First-principles data

When cubic Mn₂CoAl in F4̄3m (under biaxial strain of +1.5% in the (110) plane, other dimensions fixed) is calculated with N12 (remark: doubtful), the maximum site-projected spin moment is 2.223 μB, the strain-induced change in total energy is 7.104 meV per atom and the mean biaxial stress (tension positive) is 6.856 GPa.

We ran r2SCAN+rVV10 on monoclinic C₃H₅AuClN in P2₁/m (at 2 GPa) and found that its calculated band-gap energy is 3.35 eV.

When tetragonal AgAuGa₂Se₄ in I4̄ (uniaxial ε_[100] = +2.25%, ε⊥ = 0) is calculated with SevenNet-l3i5 (machine-learned potential), the strain-induced change in total energy is 2.762 meV per atom and the uniaxial stress (tension positive) is 1.519 GPa.

We ran PET-MAD-S 1.6 (machine-learned potential) on NbW5Mo in Fmm2 (+2.25% biaxial strain in the (001) plane) and found that its cell volume per atom is 16.6 Å³/atom.

When monoclinic SnMoS₂Se₂ in Pm is calculated with rVV10, the frequency of the lowest Γ-point optical mode (negative values denote imaginary frequencies) is 63.80 cm-1.

When Pd4NiCuGa2 in P4/mmm is calculated with HSEsol, the electronic DOS in a window of about ±0.2 eV centered on the Fermi energy is 0.292 states/eV per atom.

When C10H8N6 in P21/c is calculated with r2SCAN+D4, the CBM effective mass is 3.21 m₀.

We ran v2-sregTM on YScAl2N4 in I-4m2 and found that its hole eff. mass (directional harmonic avg.) is 0.442 m₀.

When unstrained La3InN (Pm-3m) is measured, the volume is 26.96 Å³/atom (diffraction). When antiperovskite La3InN in Pm-3m (+4.5% biaxial strain in the (001) plane) is calculated with SCAN, the cell volume per atom is 28.6 Å³/atom.

When monoclinic Tl₂PbBr₄ in C2/m is calculated with HSE06 hybrid DFT, the E_f is -1.01 eV/atom.

When orthorhombic Fe₁₄CoCd in Cmmm (-1.2% biaxial strain parallel to (001)) is calculated with r2SCAN meta-GGA, the unit-cell edge length a is 5.757 Å, the unit-cell edge length b is 8.154 Å, the unit-cell edge length c is 8.182 Å, the D_calc is 8.242 g cm⁻³, the mean nearest-neighbour distance is 2.462 Å and the shortest bond length from Fe to its first coordination sphere is 2.413 Å.

When orthorhombic Fe₅Pb in Cmmm is calculated with r2SCAN meta-GGA, the electronic DOS in a window of about ±0.2 eV centered on the Fermi energy is 0.663 states/eV per atom, the spin polarization near EF is -53.15 % and the maximum site-projected spin moment is 2.821 μB.

We ran DFT (PBEsol) on CaLaYCu6 in P6/mmm and found that its bulk elastic modulus is 73 GPa.

We ran r2SCAN+D3(BJ) on monoclinic In₃Al₃Se₂Te₄ in Cm (-1% biaxial strain parallel to (001)) and found that its cell volume per atom is 31.5 Å³/atom.

When triclinic Au₂InSb in P1̄ is calculated with PET-OMat-S (machine-learned potential), the bulk elastic modulus is 66 GPa.

When orthorhombic Pt₂NiCu₉ in Cmmm (+1.5% biaxial strain parallel to (001)) is calculated with HSE06 hybrid DFT, the electronic DOS in a window of about ±0.4 eV centered on the Fermi energy is 0.294 states/eV per atom.

When orthorhombic Ca₂CdTe₃ in Immm (same cell size and shape as Ca₂MgTe₃) is calculated with r2SCAN meta-GGA, the hole eff. mass (directional harmonic avg.) is 0.387 m₀, the modulus of rigidity (Hill average) is 24.51 GPa, the polycrystalline Young's modulus (Hill) is 62.86 GPa, the VRH Poisson's ratio is 0.282 and the polycrystalline longitudinal elastic wave velocity vl is 3.938 km s⁻¹.

When tetragonal Ni₂NbGe₂ in I4/mmm is calculated with HSE06 hybrid DFT (remark: without LO-TO splitting), the ω_max(Γ) is 333 cm-1.

We ran HSE06 hybrid DFT on tetragonal RhNi₃Al₄ in P4/mmm (remark: without LO-TO splitting) and found that its ω_max(Γ) is 400 cm-1.

When tetragonal Li₄MnTe₄ in I4̄2m is calculated with SCAN, the electronic DOS in a window of about ±0.2 eV centered on the Fermi energy is 0.347 states/eV per atom, the spin polarization near EF is 99.79 % and the maximum site-projected spin moment is 3.793 μB.

We ran DFT-LDA on tetragonal B₂AsP in P4̄m2 and found that its cell volume per atom is 12.3 Å³/atom.

Measurements on unstrained Nb5Si3 (I4/mcm) find a band gap of 0 eV (metallic, no gap). When tetragonal Nb₅Si₃ in I4/mcm (under uniaxial strain of +3% in the [100] direction) is calculated with r2SCAN+SOC, the calculated band-gap energy is 0.00 eV.

When Ba7GaBi2O2 in I4/mmm is calculated with vdW-DF-cx, the electronic DOS in a window of about ±0.4 eV centered on the Fermi energy is 0.453 states/eV per atom.

When orthorhombic AlBiTe in Pnma is calculated with r2SCAN meta-GGA, the unit-cell edge length a is 16.79 Å, the unit-cell edge length b is 4.228 Å, the unit-cell edge length c is 5.600 Å, the D_calc is 6.074 g cm⁻³ and the mean nearest-neighbour distance is 2.711 Å.

We ran HSE06 hybrid DFT on monoclinic Zr₃Si₂GeN₈ in Cm (at 10 GPa) and found that its cell volume per atom is 10.5 Å³/atom.

We ran TM on a two-dimensional crystal of AmOBr and found that its maximum site-projected spin moment is 5.977 μB.

When UPb (tetragonal, related to α-ThSi2, I41/amd) is measured, the density is 13.27 g/cm³ (X-ray density, X-ray powder diffraction). When UPb in Pm-3m is calculated with DFT (PBEsol), the D_calc is 14.00 g cm⁻³, the mean nearest-neighbour distance is 3.249 Å, the unit-cell edge length a is 3.752 Å and the avg. NN distance at the Pb site (8 neighbors) is 3.249 Å.

When monoclinic C₂H₉N₄O₄Bi in Cc is calculated with optB88-vdW (remark: doubtful: it includes the strain energy of another functional's geometry), the E_f is -0.70 eV/atom.

When monoclinic Zr₃Pd₂Ni₂Bi₂P₂ in Pm is calculated with PET-OMat-S (machine-learned potential), the modulus of rigidity (Hill average) is 41.69 GPa, the polycrystalline Young's modulus (Hill) is 110.8 GPa, the VRH Poisson's ratio is 0.328, the polycrystalline longitudinal elastic wave velocity vl is 4.302 km s⁻¹, the transverse sound velocity vt of the polycrystalline aggregate is 2.176 km s⁻¹ and the Debye temperature (elastic) is 274.2 K.

In the lab, unstrained BN (hexagonal, P63/mmc) shows a band gap of 6.4 eV (approximate). We ran HSE06@PBE on h-BN in P63/mmc (-3% biaxial strain in the (0001) plane) and found that its calculated band-gap energy is 5.06 eV.

When HfTiBr6 in P-31m (+4.5% biaxial strain in the (11-20) plane) is calculated with rev-vdW-DF2, the calculated band-gap energy is 0.00 eV.

We ran DFT (PBEsol) on orthorhombic ScAl₂BP₄ in Imm2 and found that its E_f is -0.21 eV/atom.